{"formula": "BGaP2", "sg": "P3m1, #156", "xc": "DFT (r2SCAN)", "electron band mass [m_e]": 0.32}
{"formula": "Sm-type Li", "xc": "DFT (PBEsol)", "volume per atom [Å³ per atom]": 20.2, "measured": "volume = 21.06 Å³/atom (20 K, diffraction)"}
{"formula": "antifluorite Li2S", "sg": "Fm-3m", "xc": "DFT (PBEsol)", "B0 [GPa]": 42, "measured": "bulk modulus = 41 GPa"}
{"formula": "2H-Si", "case": "+0.5% uniaxial strain along [11-20]", "xc": "DFT (PBEsol)", "B0 [GPa]": 93, "measured": "unstrained Si (diamond, Fd-3m): bulk modulus = 98 GPa"}
{"formula": "half-Heusler ScAuSn", "sg": "F-43m", "xc": "DFT (PBEsol)", "volume per atom [Å³ per atom]": 22.0, "measured": "volume = 22.04 Å³/atom (diffraction)"}
{"formula": "MgZn3O4", "sg": "Cm", "xc": "DFT (PBEsol)", "shear modulus (VRH average) [GPa]": 41.43, "VRH Young's modulus [GPa]": 113.1, "highest Γ-point phonon frequency of the simulation cell [cm-1]": 548.4, "enthalpy of mixing ΔH_mix from the P63mc end members ZnO and MgO [meV per atom]": -4.983, "ν (Hill average)": 0.364, "longitudinal wave speed cL in a polycrystal [km/s]": 6.244}
{"formula": "antifluorite Na2O", "case": "at 2.5 GPa", "xc": "DFT (PBEsol)", "shear modulus (VRH average) [GPa]": 35.59, "VRH Young's modulus [GPa]": 89.09, "C11 [GPa]": 120.8, "C12 [GPa]": 29.25, "C44 [GPa]": 30.05}
{"formula": "B2AsSb", "sg": "P-4m2", "case": "+2.4% biaxial strain in the (001) plane", "xc": "PBEsol on HSE06 bands+SOC", "hole mobility μh at 300 K (averaged over directions) [cm²/(V s)]": 4721, "average hole drift mobility in the plane of strain at 300 K [cm²/(V s)]": 4448, "p-type carrier mobility at 300 K, perpendicular to the plane of applied strain [cm²/(V s)]": 5269}
{"formula": "rhombohedral Sb", "xc": "PET-OMAD-S (machine-learned potential)", "B0 [GPa]": 38, "measured": "bulk modulus = 38.3 GPa (298 K, isothermal)"}
{"formula": "Ru2Pt", "sg": "P-3m1", "xc": "DFT (PBEsol)", "ρab (phonon-limited, 300 K) [uOhm cm]": 7.931, "phonon resistivity ρph parallel to c at T = 300 K [uOhm cm]": 15.48, "EPC constant λ": 0.513, "electron mean free path at 300 K [nm]": 5.773}
{"formula": "AgAl", "sg": "I41/amd, #141", "xc": "DFT (PBE)", "volume per atom [Å³ per atom]": 17.1, "measured": "AgAl (R-3m): volume = 17.18 Å³/atom (diffraction)"}
{"formula": "ClF3Rb4", "sg": "Pm-3m, #221", "xc": "DFT (PBEsol)", "calculated density [g/cm³]": 3.423, "average nearest-neighbor distance [Å]": 2.975, "lattice parameter a [Å]": 5.950, "average distance d_avg from Cl to the 6 nearest atoms [Å]": 2.975, "average distance d_avg from F to the 6 nearest atoms [Å]": 2.975}